First-principles data

Formula; Symmetry; Case; Functional; Remark; Ionization energy [eV]; expt.
indium monosulfide (InS); C2/m; 2D form, 3-layer-thick film; LDA; -; 6.01; -
ScIn2N3; Cmc21; (100) surface, 16.0 Å film; PBE; -; 5.39; -
t-hafnium oxide; -; (100) face, film thickness 3.5 Å; PBE; -; 6.24; -
GaIn2As3; I-4m2; (100) face, film thickness 6.2 Å; LDA; -; 5.03; -
CdMgI4; C2/m; 2D form, 2-layer-thick film; r2SCAN+D4; -; 6.62; -
Bi2Te2Se; R-3m; 2D form, layer number N = 1; PBE+D3; -; 5.38; -
germanium monosulfide (GeS); R3m; (11-20) face, film thickness 15.0 Å; RPBE; -; 4.60; GeS (orthorhombic layered, Pnma): ionisation energy 5.74 eV (XPS)
SnPtS2Se2; Pm; sheet, 1 layer; optB88-vdW; doubtful; 5.63; -
AlGaAs2; P3m1; (11-20) face, film thickness 4.0 Å; PBEsol; -; 5.66; -
MoWSe4; C2/m; 2D form, 3-layer-thick film; LDA; -; 5.30; -
Zn3MgO4; P3m1; (11-20) face, film thickness 8.1 Å; HSE06; -; 6.97; -
In3NP2; P3m1; (11-20) face, film thickness 7.9 Å; PBEsol; -; 5.25; -
sinoite (disilicon dinitride oxide); -; (010) face, film thickness 8.2 Å; LDA; -; 6.77; -
In2AlAs3; P3m1; (11-20) surface, 6.3 Å film; PBEsol; -; 5.10; -
LuTlPI; R3m; sheet, 3 layers; HSE06@PBE; doubtful; 5.69; -
Mg2Ti3O8; C2/m; (100) surface, 4.9 Å film; PBE+U; -; 5.23; -
GeSiO4; C2; (001) surface, 12.7 Å film; PBE+D3(BJ); -; 8.17; -
GaAl5N6; -; film, in (10-10) orientation,, thickness ≈ 9 Å, indexed as {11-20} in the underlying hexagonal cell, In substituted for the outermost Al; HSE06@PBE; -; 5.88; -
Ge7C; Cm; (010) face, film thickness 7.6 Å; PBE+D3; -; 4.63; -
Ge4H; -; 2D form, Br substituted for the outermost H atoms; HSEsol; -; 5.91; -
germanium-III; -; (001) face, 7.0 Å slab, dangling bonds saturated with H; PBEsol; -; 5.17; -
lithium zinc nitride (LiZnN); -; film, in (110) orientation,, thickness ≈ 10 Å, In substituted for the outermost Li; HSE06@PBE; -; 4.94; -
CsCd4As3; R-3m; (11-20) surface, 4.5 Å film; r2SCAN; -; 3.83; -
gallium antimonide (GaSb); -; (110) face, film thickness 8.6 Å; PBEsol; -; 4.55; ionisation energy 4.76 eV (single crystal, (110) face, photoelectric threshold)
MgZn3S2Se2; P3m1; (11-20) surface, 10.0 Å film; PBEsol+D3(BJ); -; 5.95; -
Al2GaP3; Cc; (010) face, film thickness 5.8 Å; PBE; -; 5.58; -
matlockite-type yttrium oxychloride; -; (100) face, film thickness 9.8 Å; PBEsol; -; 5.71; -
ZnHgCdTe3; Imm2; (100) face, film thickness 9.0 Å; HSE06@PBE; -; 5.47; -
AlGaNAs; P3m1; (11-20) face, film thickness 5.3 Å; PBEsol; -; 5.02; -
Cd2CaP2; P-3m1; (11-20) face, film thickness 8.5 Å; PBE+D3; -; 4.20; -
GaS; P63mc; sheet, 2 layers; r2SCAN+D3(BJ); -; 6.15; GaS (P63/mmc): ionisation energy 6.5 eV
chromium sulfide bromide (CrSBr); Pmmn; 2D form, 2-layer-thick film; rev-vdW-DF2; -; 5.88; -